Relaxed structures from a DFT study of Ag on Zr's site in Pb2ZrTiO6 (R3m)

They can include metastable forms and reference structures, such as a clean host or a free molecule. Learned potentials proposed many of the starting structures, and made any amorphous part.

A periodic cell (AgO36Pb12Ti6Zr5, charge -3), relaxed in r2SCAN with forces of up to 0.22 eV/Å left:
60
Lattice="5.7339 -6.621 -4.7477 -2.867 8.2762 -4.7477 5.7339 6.621 4.7477" pbc="T T T"
O 3.032 0.113 -7.635
O 3.913 2.637 -7.563
Ti 2.858 1.671 -6.254
O 7.187 5.839 -5.353
O 4.415 0.971 -5.342
O 4.342 5.711 -5.261
O 5.665 -1.67 -5.232
O 2.706 3.279 -5.238
O 1.432 5.922 -5.19
Pb 5.781 3.349 -4.843
Zr 5.672 0.001 -3.89
Zr 2.886 4.941 -3.87
Zr 8.615 5.012 -3.911
O 5.981 1.82 -3.001
O 4.338 3.927 -2.894
O 7.027 4.269 -2.914
O 4.069 9.266 -2.896
O 4.114 -0.752 -2.834
O 1.293 4.245 -2.824
O 3.236 6.606 -2.792
O 1.525 8.464 -2.809
O 7.141 -0.709 -2.745
O 7.009 8.917 -2.683
Pb 6.019 -3.419 -2.546
Pb 8.439 1.548 -2.511
Pb 5.729 6.635 -2.484
Pb -0.004 6.663 -2.513
Pb 2.85 1.664 -2.253
Ti 5.753 3.33 -1.556
Ti 2.928 -1.713 -1.524
Ti 8.611 -1.634 -1.489
Ti -0.064 3.327 -1.508
Ti 2.86 8.231 -1.497
O 4.523 2.267 -0.712
O 2.607 -0.117 -0.629
O 1.382 2.544 -0.632
O 7.27 2.644 -0.6
O 5.599 4.949 -0.571
O 4.469 7.594 -0.589
O 4.339 12.201 -0.629
O 8.441 0.033 -0.512
O 10.115 2.41 -0.483
O 1.602 7.21 -0.48
O 7.285 7.252 -0.51
O 2.692 9.863 -0.536
Pb 0.322 0.233 -0.085
Pb 2.768 4.922 -0.06
Pb 8.5 4.954 -0.075
Pb 5.759 9.921 -0.051
Pb 5.668 0.01 -0.035
Zr 8.636 1.625 0.864
Zr 5.703 6.632 0.855
Ag 3.184 1.77 1.171
O 7.101 5.543 1.838
O 8.628 3.411 1.853
O 2.578 3.696 1.887
O 4.113 5.875 1.866
O 5.836 8.374 1.868
O 4.312 10.635 1.877
Pb 5.866 3.327 2.247

A periodic cell (AgO36Pb12Ti6Zr5, charge -1), relaxed in r2SCAN with forces of up to 0.25 eV/Å left:
60
Lattice="5.7339 -6.621 -4.7477 -2.867 8.2762 -4.7477 5.7339 6.621 4.7477" pbc="T T T"
O 3.842 2.52 -7.504
Ti 2.887 1.642 -6.207
O 5.654 -1.68 -5.298
O 4.329 5.677 -5.335
O 7.147 5.783 -5.322
O 1.469 5.86 -5.305
O 4.241 0.828 -5.227
O 2.629 3.288 -5.202
Pb 5.837 3.315 -4.861
Pb 2.912 -1.573 -4.797
Pb 0.176 3.219 -4.828
Pb 5.648 -6.488 -4.724
Zr 5.785 -0.009 -3.895
Zr 2.912 4.975 -3.884
Zr 8.665 4.994 -3.943
O 7.069 4.127 -2.969
O 7.234 -1.03 -2.883
O 5.893 1.75 -2.945
O 4.353 4.052 -2.855
O 1.245 4.236 -2.861
O 2.737 6.744 -2.863
O 1.409 9.097 -2.936
O 4.083 9.12 -2.853
O 4.222 -0.77 -2.834
O 8.462 6.661 -2.798
O 6.997 8.922 -2.818
Pb 5.816 -3.351 -2.455
Pb 8.629 1.835 -2.5
Pb 0.206 6.626 -2.513
Pb 5.937 6.668 -2.485
Pb 2.995 1.601 -2.421
Ti 5.809 3.385 -1.568
Ti 2.84 -1.737 -1.52
Ti 8.583 -1.583 -1.466
Ti -0.015 3.305 -1.513
Ti 2.944 8.222 -1.481
O 4.556 2.385 -0.704
O 2.935 0.016 -0.554
O 1.502 2.571 -0.578
O 7.329 2.605 -0.637
O 1.414 7.397 -0.613
O 2.707 9.903 -0.568
O 8.566 -0.028 -0.523
O 10.152 2.34 -0.479
O 5.739 4.974 -0.543
O 7.074 7.42 -0.518
O 4.267 7.487 -0.496
O 4.401 12.4 -0.448
Pb 5.471 0.074 -0.146
Pb 2.868 4.818 -0.041
Ag 2.778 1.608 0.75
Zr 8.49 1.685 0.881
Zr 5.744 6.565 0.926
O 2.978 3.31 1.798
O 8.701 3.429 1.902
O 4.183 5.692 1.901
O 7.27 5.745 1.928
O 5.782 8.37 1.892
O 4.229 10.572 1.987
Pb 5.378 3.11 2.156

A periodic cell (AgO36Pb12Ti6Zr5, charge -1, atomic moments summing to 1.9 μB), relaxed in r2SCAN with forces of up to 0.15 eV/Å left:
60
Lattice="5.7339 -6.621 -4.7477 -2.867 8.2762 -4.7477 5.7339 6.621 4.7477" pbc="T T T"
O 3.966 2.597 -7.593
Ti 2.902 1.652 -6.222
O 5.597 -1.645 -5.332
O 4.319 0.931 -5.286
O 2.66 3.288 -5.255
O 4.356 5.655 -5.305
O 7.174 5.839 -5.29
O 1.499 5.855 -5.341
Pb 5.699 -6.51 -4.768
Pb 2.9 -1.634 -4.791
Pb 0.08 3.285 -4.816
Pb 5.805 3.317 -4.825
Zr 5.768 -0.008 -3.88
Zr 2.897 4.967 -3.888
Zr 8.636 4.988 -3.926
O 7.191 -1.014 -2.858
O 4.194 -0.794 -2.893
O 5.849 1.754 -2.888
O 7.01 4.198 -2.889
O 1.218 4.261 -2.902
O 2.788 6.722 -2.859
O 7.1 8.924 -2.864
O 1.505 9.063 -2.858
O 4.299 3.99 -2.833
O 8.581 6.703 -2.841
O 4.145 9.106 -2.82
Pb 5.742 -3.312 -2.467
Pb 8.64 1.711 -2.463
Pb 0.185 6.639 -2.493
Pb 5.937 6.662 -2.485
Pb 2.887 1.6 -2.391
Ti 2.828 -1.735 -1.522
Ti 8.579 -1.628 -1.475
Ti -0.029 3.335 -1.535
Ti 5.757 3.34 -1.542
Ti 2.931 8.228 -1.479
O 2.896 -0.05 -0.592
O 4.42 2.384 -0.569
O 1.448 2.605 -0.635
O 7.24 2.569 -0.59
O 7.183 7.347 -0.559
O 1.456 7.361 -0.572
O 8.535 -0.016 -0.544
O 10.105 2.354 -0.545
O 5.649 4.939 -0.529
O 4.322 7.5 -0.525
O 2.712 9.899 -0.537
O 4.417 12.323 -0.464
Pb 5.465 0.044 -0.109
Pb 2.9 4.856 -0.028
Ag 2.778 1.64 0.811
Zr 8.516 1.645 0.867
Zr 5.746 6.574 0.899
O 3.069 3.449 1.871
O 8.737 3.402 1.866
O 7.242 5.685 1.91
O 4.159 5.835 1.907
O 5.838 8.373 1.85
O 4.238 10.542 1.913
Pb 5.427 3.087 2.181

A periodic cell (AgO36Pb12Ti6Zr5, charge +1), relaxed in r2SCAN with forces of up to 0.17 eV/Å left:
60
Lattice="5.7339 -6.621 -4.7477 -2.867 8.2762 -4.7477 5.7339 6.621 4.7477" pbc="T T T"
O 4.189 2.667 -7.726
Ti 2.781 1.575 -6.188
O 5.575 -1.679 -5.255
O 4.333 0.928 -5.312
O 2.738 3.297 -5.285
O 4.364 5.65 -5.317
O 7.157 5.796 -5.277
O 1.452 5.967 -5.219
Pb 5.752 3.323 -4.875
Pb 2.937 -1.669 -4.787
Pb 0.036 3.266 -4.761
Zr 5.787 -0.013 -3.872
Zr 2.854 4.953 -3.884
Zr 8.622 5 -3.909
O 1.31 8.847 -3.025
O 7.226 -1.027 -2.856
O 5.84 1.778 -2.867
O 8.696 6.748 -2.857
O 3.043 -3.201 -2.826
O 4.152 -0.689 -2.831
O 4.353 4.083 -2.832
O 1.262 4.184 -2.847
O 7.038 4.212 -2.808
O 2.98 6.746 -2.845
O 7.251 9.022 -2.813
O 4.123 9.18 -2.814
Pb 5.872 -3.454 -2.521
Pb 2.912 1.555 -2.501
Pb 5.681 6.415 -2.47
Pb 0.026 6.792 -2.51
Pb 8.706 1.745 -2.435
Ti 2.878 -1.766 -1.522
Ti 5.81 3.288 -1.537
Ti -0.021 3.361 -1.51
Ti 8.579 -1.584 -1.436
Ti 2.949 8.225 -1.442
O 2.578 0.065 -0.6
O 4.379 2.249 -0.597
O 1.449 7.384 -0.592
O 2.694 9.911 -0.557
O 8.494 -0.035 -0.471
O 10.101 2.375 -0.526
O 7.24 2.565 -0.539
O 1.53 2.686 -0.512
O 5.594 4.929 -0.527
O 7.21 7.332 -0.498
O 4.323 7.534 -0.468
O 4.381 12.307 -0.499
Pb 5.669 -0.005 -0.094
Pb 0.075 0.053 -0.087
Pb 2.87 4.843 -0.078
Ag 2.867 1.643 0.677
Zr 8.599 1.624 0.932
Zr 5.725 6.543 0.94
O 3.133 3.289 1.767
O 7.215 5.636 1.92
O 5.823 8.326 1.923
O 4.266 10.533 1.921
O 4.171 5.738 1.958
Pb 5.576 3.22 2.251

A periodic cell (AgO36Pb12Ti6Zr5, charge -2, atomic moments summing to 1 μB), relaxed in r2SCAN with forces of up to 0.19 eV/Å left:
60
Lattice="5.7339 -6.621 -4.7477 -2.867 8.2762 -4.7477 5.7339 6.621 4.7477" pbc="T T T"
O 3.819 2.58 -7.499
Ti 2.888 1.653 -6.206
O 5.588 -1.643 -5.338
O 4.359 5.648 -5.32
O 1.5 5.843 -5.345
O 7.2 5.883 -5.297
O 4.289 0.909 -5.233
O 2.585 3.27 -5.197
Pb 2.904 -1.604 -4.796
Pb 0.09 3.285 -4.831
Pb 5.809 3.297 -4.839
Pb 5.679 -6.537 -4.706
Zr 5.764 -0.009 -3.896
Zr 2.905 4.964 -3.901
Zr 8.636 4.983 -3.919
O 3.024 -3.224 -2.883
O 7.19 -1.031 -2.882
O 4.212 -0.794 -2.874
O 5.957 1.76 -2.947
O 4.301 3.975 -2.859
O 6.994 4.227 -2.942
O 1.197 4.304 -2.904
O 2.789 6.711 -2.864
O 1.559 9.09 -2.853
O 8.582 6.682 -2.819
O 7.006 8.86 -2.849
O 4.149 9.11 -2.835
Pb 5.73 -3.305 -2.475
Pb 8.644 1.681 -2.485
Pb 0.174 6.574 -2.499
Pb 5.879 6.691 -2.475
Pb 2.931 1.638 -2.348
Ti 2.826 -1.721 -1.519
Ti 8.593 -1.637 -1.492
Ti -0.026 3.304 -1.521
Ti 5.798 3.363 -1.55
Ti 2.906 8.231 -1.504
O 4.533 2.343 -0.696
O 2.92 -0.066 -0.583
O 8.522 0.003 -0.572
O 7.311 2.625 -0.621
O 1.496 2.661 -0.646
O 1.452 7.348 -0.597
O 7.132 7.316 -0.554
O 10.16 2.331 -0.502
O 5.637 4.931 -0.503
O 4.313 7.504 -0.538
O 2.701 9.899 -0.532
O 4.427 12.324 -0.455
Pb 5.434 0.064 -0.114
Pb 2.904 4.836 -0.026
Ag 2.754 1.622 0.864
Zr 8.508 1.653 0.855
Zr 5.752 6.587 0.901
O 3.105 3.478 1.879
O 7.239 5.68 1.917
O 4.151 5.882 1.909
O 5.836 8.395 1.857
O 4.225 10.56 1.943
Pb 5.421 3.074 2.172

A periodic cell (AgO36Pb12Ti6Zr5, atomic moments summing to 0.9 μB), relaxed in r2SCAN with forces of up to 0.19 eV/Å left:
60
Lattice="5.7339 -6.621 -4.7477 -2.867 8.2762 -4.7477 5.7339 6.621 4.7477" pbc="T T T"
O 3.888 2.633 -7.619
Ti 2.899 1.644 -6.208
O 5.598 -1.701 -5.253
O 4.34 0.944 -5.287
O 4.349 5.647 -5.325
O 7.166 5.826 -5.285
O 2.643 3.293 -5.243
O 1.444 5.941 -5.227
Pb 5.849 3.305 -4.864
Pb 2.869 -1.614 -4.787
Pb 0.145 3.272 -4.784
Zr 5.767 -0.016 -3.89
Zr 2.931 4.964 -3.867
Zr 8.674 4.972 -3.908
O 1.297 8.857 -2.969
O 7.211 -1.06 -2.877
O 5.981 1.746 -2.912
O 7.056 4.197 -2.883
O 4.064 9.177 -2.859
O 3.048 -3.205 -2.826
O 4.167 -0.7 -2.818
O 0.167 1.718 -2.825
O 4.344 3.984 -2.83
O 1.28 4.226 -2.841
O 2.867 6.737 -2.841
O 8.589 6.694 -2.838
O 7.054 8.895 -2.79
Pb 5.814 -3.35 -2.497
Pb 8.566 1.746 -2.464
Pb 5.972 6.63 -2.48
Pb 0.204 6.682 -2.534
Pb 2.89 1.61 -2.437
Ti 2.858 -1.728 -1.506
Ti 8.581 -1.598 -1.456
Ti -0.041 3.32 -1.495
Ti 5.773 3.347 -1.546
Ti 2.97 8.221 -1.465
O 2.611 0.027 -0.564
O 4.505 2.277 -0.648
O 7.311 2.599 -0.586
O 1.482 7.34 -0.587
O 2.665 9.903 -0.564
O 8.48 -0.031 -0.516
O 10.165 2.319 -0.479
O 1.556 2.672 -0.527
O 5.66 4.921 -0.519
O 7.212 7.311 -0.521
O 4.351 7.551 -0.499
O 4.385 12.303 -0.504
Pb 0.016 0.046 -0.07
Pb 5.603 0.062 -0.101
Pb 2.853 4.83 -0.062
Ag 2.802 1.613 0.752
Zr 8.551 1.666 0.905
Zr 5.728 6.574 0.918
O 3.099 3.291 1.811
O 7.204 5.622 1.905
O 4.173 5.739 1.931
O 4.271 10.521 1.96
Pb 5.519 3.234 2.227

A periodic cell (AgO36Pb12Ti6Zr5, charge +2, atomic moments summing to 0.9 μB), relaxed in r2SCAN with forces of up to 0.13 eV/Å left:
60
Lattice="5.7339 -6.621 -4.7477 -2.867 8.2762 -4.7477 5.7339 6.621 4.7477" pbc="T T T"
O 4.157 2.743 -7.708
O 3.035 0.141 -7.614
Ti 2.789 1.587 -6.183
O 5.538 -1.676 -5.254
O 4.357 0.975 -5.306
O 2.698 3.309 -5.286
O 4.372 5.626 -5.332
O 7.18 5.849 -5.272
O 1.462 6.024 -5.203
Pb 5.739 3.275 -4.889
Pb 2.917 -1.668 -4.787
Pb 0.035 3.268 -4.764
Zr 5.774 -0.017 -3.865
Zr 2.86 4.947 -3.881
Zr 8.614 4.998 -3.897
O 1.294 8.785 -3.038
O 7.204 -1.07 -2.869
O 5.888 1.775 -2.861
O 3.087 -3.202 -2.818
O 4.133 -0.655 -2.814
O 4.341 4.055 -2.827
O 1.253 4.224 -2.834
O 7.034 4.238 -2.793
O 3.037 6.755 -2.849
O 7.225 8.975 -2.81
O 4.096 9.23 -2.815
Pb 5.857 -3.41 -2.522
Pb 2.902 1.571 -2.498
Pb 5.667 6.444 -2.461
Pb 0.017 6.736 -2.499
Pb 8.692 1.713 -2.431
Ti 2.872 -1.759 -1.514
Ti 5.824 3.301 -1.542
Ti -0.021 3.358 -1.51
Ti 8.587 -1.598 -1.435
Ti 2.936 8.231 -1.439
O 2.487 0.071 -0.598
O 4.405 2.158 -0.613
O 1.471 7.367 -0.578
O 2.661 9.923 -0.564
O 8.437 -0.036 -0.476
O 10.124 2.343 -0.519
O 7.259 2.599 -0.528
O 1.554 2.736 -0.499
O 5.562 4.918 -0.515
O 7.238 7.302 -0.498
O 4.346 7.568 -0.477
O 4.394 12.272 -0.509
Pb 5.667 -0.001 -0.082
Pb 0.062 0.071 -0.053
Pb 2.869 4.862 -0.083
Ag 2.871 1.645 0.682
Zr 8.602 1.626 0.931
Zr 5.724 6.555 0.945
O 3.227 3.307 1.748
O 7.186 5.587 1.92
O 5.868 8.33 1.935
O 4.262 10.523 1.924
O 4.142 5.797 1.956
Pb 5.617 3.235 2.264

A periodic cell (AgO36Pb12Ti6Zr5, charge +4, atomic moments summing to 0.9 μB), relaxed in r2SCAN with forces of up to 0.17 eV/Å left:
60
Lattice="5.7339 -6.621 -4.7477 -2.867 8.2762 -4.7477 5.7339 6.621 4.7477" pbc="T T T"
O 4.01 2.775 -7.724
O 3.082 0.142 -7.626
Ti 2.824 1.622 -6.193
O 4.435 5.488 -5.353
O 5.527 -1.727 -5.27
O 4.348 1.011 -5.302
O 2.591 3.321 -5.304
O 7.212 6.105 -5.202
O 1.638 6.41 -5.201
Pb 2.876 -1.558 -4.868
Pb 5.775 3.217 -4.944
Pb 5.736 -6.559 -4.738
Pb 2.802 8.256 -4.611
Zr 5.741 -0.024 -3.876
Zr 2.929 4.905 -3.882
Zr 8.657 4.997 -3.933
O 1.245 8.692 -3.005
O 7.158 -1.132 -2.896
O 4.096 -0.651 -2.859
O 0.217 1.73 -2.862
O 5.986 1.748 -2.864
O 1.243 4.278 -2.879
O 3.119 6.79 -2.918
O 7.082 8.815 -2.899
O 3.976 9.29 -2.914
O 4.272 3.928 -2.766
O 7.008 4.298 -2.82
O 3.101 -3.238 -2.734
Pb 5.848 -3.325 -2.608
Pb 0.001 6.609 -2.566
Pb 2.862 1.598 -2.501
Pb 8.595 1.677 -2.509
Pb 5.767 6.636 -2.517
Ti 2.853 -1.709 -1.557
Ti -0.022 3.327 -1.559
Ti 5.876 3.387 -1.611
Ti 8.512 -1.63 -1.465
Ti 2.902 8.254 -1.409
O 2.304 0.081 -0.583
O 7.348 2.695 -0.565
O 1.502 7.348 -0.571
O 2.622 9.956 -0.573
O 7.919 -0.074 -0.479
O 4.584 1.827 -0.533
O 10.216 2.128 -0.519
O 1.631 2.781 -0.537
O 7.251 7.257 -0.545
O 4.366 7.61 -0.506
O 5.543 4.84 -0.446
O 4.546 12.258 -0.415
Pb 2.846 4.876 -0.121
Pb 5.783 9.866 -0.084
Ag 2.843 1.608 0.708
Zr 8.55 1.723 0.884
Zr 5.685 6.565 0.939
O 3.243 3.33 1.766
O 7.169 5.579 1.951
O 4.095 5.908 2.014
O 4.227 10.497 1.969
Pb 5.604 3.299 2.153

A periodic cell (AgO36Pb12Ti6Zr5, charge +3), relaxed in r2SCAN with forces of up to 0.14 eV/Å left:
60
Lattice="5.7339 -6.621 -4.7477 -2.867 8.2762 -4.7477 5.7339 6.621 4.7477" pbc="T T T"
O 4.115 3.067 -7.625
O 1.581 2.525 -7.525
Pb 2.571 4.596 -7.116
Ti 2.76 1.527 -6.166
O 1.693 5.815 -5.5
O 7.222 5.634 -5.398
O 4.342 0.956 -5.341
O 2.76 3.302 -5.255
O 5.612 -1.676 -5.203
O 4.564 5.672 -4.997
Pb 2.988 -1.743 -4.854
Pb 5.87 3.367 -4.919
Zr 5.64 0.087 -3.939
Zr 2.903 4.987 -3.86
Zr 8.683 5.04 -3.894
O 3.32 -3.257 -2.947
O 7.233 -2.311 -2.904
O 4.095 -0.701 -2.914
O 1.235 4.157 -2.887
O 8.643 6.818 -2.872
O 5.747 1.771 -2.793
O 6.998 4.248 -2.836
O 2.71 6.767 -2.846
O 1.261 9.163 -2.757
O 4.18 9.15 -2.726
O 4.209 4.054 -2.646
Pb 0.159 6.943 -2.565
O 7.048 -0.908 -2.52
Pb 8.856 1.81 -2.544
Pb 5.768 6.416 -2.504
Pb 2.976 1.761 -2.424
Ti 2.858 -1.666 -1.566
Ti 5.816 3.296 -1.515
Ti 0.025 3.426 -1.472
Ti 2.953 8.266 -1.415
Ti 8.633 -1.628 -1.336
O 1.554 2.61 -0.609
O 5.626 4.945 -0.556
O 4.443 12.158 -0.558
O 2.925 -0.232 -0.491
O 4.389 2.355 -0.46
O 10.173 2.359 -0.514
O 7.258 2.581 -0.483
O 7.201 7.331 -0.453
O 1.454 7.351 -0.52
O 4.241 7.358 -0.477
O 8.77 -0.079 -0.401
O 2.786 9.819 -0.374
Pb 2.944 5.049 -0.336
Pb 5.408 0.069 -0.108
Pb 0.118 0.313 -0.08
Pb 5.752 9.861 0.003
Zr 8.525 1.555 0.842
Ag 2.855 1.929 0.816
Zr 5.71 6.467 0.949
O 4.092 5.493 1.849
O 7.152 5.443 1.939
O 5.668 8.242 1.912
O 4.244 10.578 1.996
Pb 5.751 3.241 2.266

A periodic cell (AgO36Pb12Ti6Zr5, charge +1), relaxed in r2SCAN with forces of up to 0.23 eV/Å left:
60
Lattice="5.7339 -6.621 -4.7477 -2.867 8.2762 -4.7477 5.7339 6.621 4.7477" pbc="T T T"
O 4.368 2.251 -7.748
Ti 2.772 1.651 -6.198
O 4.236 0.804 -5.307
O 2.922 3.323 -5.312
O 7.079 5.696 -5.301
O 1.457 5.837 -5.314
O 4.305 5.784 -5.287
O 5.694 -1.695 -5.234
Pb 5.665 3.429 -4.872
Pb 3.008 -1.607 -4.815
Zr 5.814 0.044 -3.891
Zr 2.814 4.993 -3.862
Zr 8.612 5.035 -3.945
O 1.445 9.192 -2.997
O 4.237 -0.811 -2.882
O 4.384 4.192 -2.863
O 2.775 6.784 -2.86
O 7.294 9.148 -2.856
O 7.24 -0.915 -2.811
O 5.597 1.776 -2.81
O 1.319 4.03 -2.841
O 7.08 4.103 -2.818
O 8.458 6.735 -2.827
O 4.17 9.088 -2.796
Pb 5.815 -3.256 -2.471
Pb 3.002 1.58 -2.518
Pb 8.757 1.836 -2.479
Pb 5.773 6.526 -2.464
Pb -0.005 6.881 -2.524
Ti 5.822 3.339 -1.557
Ti 2.831 -1.746 -1.545
Ti -0.014 3.38 -1.509
Ti 8.564 -1.536 -1.435
Ti 2.951 8.227 -1.444
O 3.09 0.088 -0.611
O 5.707 5.011 -0.567
O 1.366 7.538 -0.591
O 8.646 -0.002 -0.478
O 1.302 2.35 -0.513
O 7.089 2.489 -0.502
O 9.96 2.514 -0.549
O 4.162 2.646 -0.525
O 4.254 7.441 -0.478
O 7.11 7.531 -0.492
O 2.855 9.939 -0.547
O 4.363 12.524 -0.416
Pb 5.601 -0.001 -0.122
Pb -0.009 0.134 -0.076
Pb 2.934 4.834 -0.079
Pb 5.725 9.874 -0.013
Ag 2.822 1.648 0.668
Zr 8.555 1.676 0.918
Zr 5.74 6.535 0.946
O 2.775 3.276 1.804
O 8.604 3.449 1.922
O 4.199 5.609 1.904
O 5.557 8.334 1.898
O 4.298 10.668 1.921
O 7.295 5.826 1.954
Pb 5.421 3.123 2.189

A periodic cell (AgO36Pb12Ti6Zr5, atomic moments summing to 0.9 μB), relaxed in r2SCAN with forces of up to 0.23 eV/Å left:
60
Lattice="5.7339 -6.621 -4.7477 -2.867 8.2762 -4.7477 5.7339 6.621 4.7477" pbc="T T T"
O 3.898 2.611 -7.613
Ti 2.898 1.638 -6.208
O 5.645 -1.679 -5.292
O 4.301 0.902 -5.279
O 4.339 5.671 -5.324
O 7.142 5.773 -5.3
O 1.471 5.891 -5.287
O 2.657 3.293 -5.241
Pb 5.844 3.326 -4.855
Pb 2.905 -1.613 -4.785
Pb 0.166 3.241 -4.81
Zr 5.785 -0.005 -3.884
Zr 2.925 4.973 -3.882
Zr 8.669 4.989 -3.935
O 7.229 -1.029 -2.868
O 5.891 1.749 -2.896
O 7.067 4.15 -2.899
O 1.261 4.223 -2.867
O 2.768 6.745 -2.852
O 1.356 9.052 -2.939
O 2.995 -3.203 -2.839
O 4.201 -0.751 -2.846
O 4.35 4.029 -2.833
O 8.528 6.688 -2.824
O 7.069 8.923 -2.834
O 4.086 9.127 -2.836
Pb 5.799 -3.325 -2.476
Pb 8.589 1.807 -2.471
Pb 0.222 6.626 -2.511
Pb 5.975 6.645 -2.485
Pb 2.926 1.592 -2.439
Ti 5.775 3.367 -1.553
Ti 2.836 -1.752 -1.52
Ti 8.579 -1.586 -1.457
Ti -0.036 3.317 -1.517
Ti 2.975 8.208 -1.458
O 2.851 0.026 -0.558
O 4.471 2.368 -0.622
O 1.502 2.579 -0.568
O 7.285 2.577 -0.593
O 1.451 7.378 -0.586
O 2.698 9.891 -0.551
O 8.555 -0.03 -0.514
O 10.134 2.348 -0.495
O 5.713 4.952 -0.534
O 7.164 7.381 -0.525
O 4.315 7.492 -0.49
O 4.403 12.355 -0.461
Pb 5.486 0.049 -0.139
Pb 2.861 4.831 -0.054
Pb 11.404 0.115 -0.044
Ag 2.777 1.616 0.744
Zr 8.503 1.664 0.894
Zr 5.737 6.554 0.929
O 2.99 3.301 1.8
O 4.184 5.69 1.911
O 7.259 5.704 1.922
O 5.835 8.354 1.895
O 4.252 10.548 1.968
Pb 5.404 3.118 2.177

A periodic cell (AgO36Pb12Ti6Zr5, atomic moments summing to 1 μB), relaxed in r2SCAN with forces of up to 0.20 eV/Å left:
60
Lattice="5.7339 -6.621 -4.7477 -2.867 8.2762 -4.7477 5.7339 6.621 4.7477" pbc="T T T"
O 4.195 2.152 -7.61
Ti 2.875 1.664 -6.203
O 2.792 3.274 -5.276
O 4.342 5.72 -5.291
O 1.484 5.816 -5.298
O 7.155 5.757 -5.301
O 5.689 -1.728 -5.248
O 4.235 0.76 -5.235
Pb 2.999 -1.604 -4.812
Pb 0.154 3.201 -4.774
Pb 5.794 3.358 -4.822
Zr 5.813 0.019 -3.897
Zr 8.673 4.931 -3.932
Zr 2.892 5.003 -3.855
O 7.268 -0.994 -2.869
O 5.785 1.743 -2.861
O 1.354 4.028 -2.868
O 7.042 4.139 -2.907
O 1.356 9.038 -2.937
O 4.326 -0.93 -2.84
O 4.335 4.027 -2.847
O 8.436 6.63 -2.818
O 2.777 6.752 -2.836
O 7.191 8.988 -2.849
O 4.128 9.094 -2.819
Pb 5.639 -3.157 -2.476
Pb 5.984 6.553 -2.49
Pb 0.067 6.875 -2.54
Pb 2.972 1.74 -2.435
Pb 8.787 1.696 -2.444
Ti 2.819 -1.716 -1.515
Ti 8.573 -1.624 -1.456
Ti 0.001 3.337 -1.498
Ti 5.839 3.314 -1.533
Ti 2.983 8.2 -1.455
O 2.983 0.005 -0.575
O 4.449 2.435 -0.576
O 1.518 2.518 -0.561
O 7.267 2.525 -0.576
O 5.749 4.962 -0.566
O 1.4 7.456 -0.589
O 2.752 9.906 -0.567
O 8.633 -0.033 -0.524
O 10.114 2.382 -0.512
O 7.12 7.451 -0.526
O 4.266 7.454 -0.445
O 4.38 12.441 -0.434
Pb 5.51 0.059 -0.135
Pb 11.408 0.03 -0.026
Pb 2.914 4.842 -0.044
Ag 2.784 1.629 0.758
Zr 8.539 1.644 0.908
Zr 5.788 6.526 0.912
O 3.034 3.329 1.824
O 8.727 3.384 1.932
O 4.231 5.671 1.902
O 7.329 5.709 1.914
O 5.724 8.299 1.907
O 4.308 10.575 1.957
Pb 5.433 3.137 2.192

A periodic cell (AgO36Pb12Ti6Zr5, charge -1), relaxed in r2SCAN with forces of up to 0.23 eV/Å left:
60
Lattice="5.7339 -6.621 -4.7477 -2.867 8.2762 -4.7477 5.7339 6.621 4.7477" pbc="T T T"
O 4.078 2.191 -7.507
Ti 2.879 1.693 -6.197
O 4.34 5.748 -5.298
O 7.17 5.836 -5.312
O 1.477 5.86 -5.295
O 5.665 -1.688 -5.241
O 4.21 0.784 -5.188
O 2.711 3.314 -5.243
Pb 2.984 -1.567 -4.803
Pb 0.191 3.229 -4.807
Pb 5.821 3.365 -4.844
Zr 5.805 0.048 -3.894
Zr 2.886 5.048 -3.859
Zr 8.684 4.959 -3.928
O 7.008 4.203 -2.979
O 7.264 -0.965 -2.88
O 5.879 1.79 -2.926
O 4.309 4.044 -2.855
O 1.33 4.098 -2.87
O 1.332 9.069 -2.932
O 3.023 -3.199 -2.829
O 4.324 -0.873 -2.811
O 8.4 6.617 -2.792
O 2.784 6.789 -2.834
O 7.133 8.989 -2.836
O 4.098 9.163 -2.836
Pb 5.624 -3.137 -2.461
Pb 8.799 1.696 -2.459
Pb 5.98 6.583 -2.497
Pb 0.034 6.96 -2.541
Pb 3.002 1.841 -2.412
Ti 2.816 -1.644 -1.494
Ti 8.581 -1.594 -1.462
Ti -0.002 3.381 -1.503
Ti 5.881 3.364 -1.548
Ti 2.958 8.236 -1.471
O 4.575 2.409 -0.682
O 1.572 2.641 -0.581
O 7.348 2.618 -0.611
O 5.746 4.996 -0.564
O 1.385 7.475 -0.613
O 2.702 9.949 -0.58
O 2.922 0.019 -0.543
O 8.606 0.011 -0.535
O 10.172 2.375 -0.49
O 7.068 7.477 -0.521
O 4.368 12.451 -0.454
O 4.239 7.509 -0.443
Pb 5.477 0.117 -0.129
Pb 11.415 0.069 0.029
Pb 2.9 4.887 -0.04
Ag 2.77 1.698 0.761
Zr 8.532 1.686 0.904
Zr 5.79 6.576 0.908
O 3.072 3.404 1.814
O 7.316 5.727 1.908
O 4.217 5.763 1.91
O 5.739 8.35 1.908
O 4.281 10.606 1.986
Pb 5.434 3.179 2.196
